DFT results

| Crystal | Space group | Case | Theory | Volume [Å³/atom] | experiment |
|---|---|---|---|---|---|
| δ-molybdenum mononitride | P63mc, #186 | -2% uniaxial strain along [0001] | DFT-PBEsol | 9.8 | unstrained MoN (P63mc): volume 10.01 Å³/atom (diffraction) |
| Ti4MoN5 | R-3m | - | PET-OMAD-S (machine-learned potential) | 9.4 | - |
| Hg5S3Se2 | I-4m2 | - | AM05 | 27.1 | - |
| PtNi3 | C2/m | +1% uniaxial strain along [001] | MEAM (force field) | 12.0 | - |
| ordered Mg0.125Zn0.875O | C2/m, #12 | -0.5% biaxial strain in the (001) plane | PET-OMAD-S (machine-learned potential) | 9.6 | - |
| 1T-hafnium diselenide | - | - | r²SCAN+rVV10 | 25.2 | - |
| Ba2FeNbO6 | P4/mmm | -0.8% biaxial strain in the (110) plane | DFT-PBE | 13.8 | - |
| ordered Cd0.5Zn0.5Te | P3m1, #156 | - | PBE+D3(BJ) | 31.1 | - |
| InScO3 | R3c, #161 | - | DFT-PBEsol | 12.2 | - |
| cubic BaTiO3 | Pm-3m | - | DFT-PBEsol | 12.5 | volume 12.86 Å³/atom (diffraction) |
| SeO2 | Pmc21 | +1% biaxial strain in the (001) plane | PBE+D3(BJ) | 14.9 | unstrained SeO2 (P42/mbc): volume 14.75 Å³/atom (286 K, diffraction) |
| BaPbNiO3 | Imm2, #44 | at 2.5 GPa | DFT-PBE | 15.9 | - |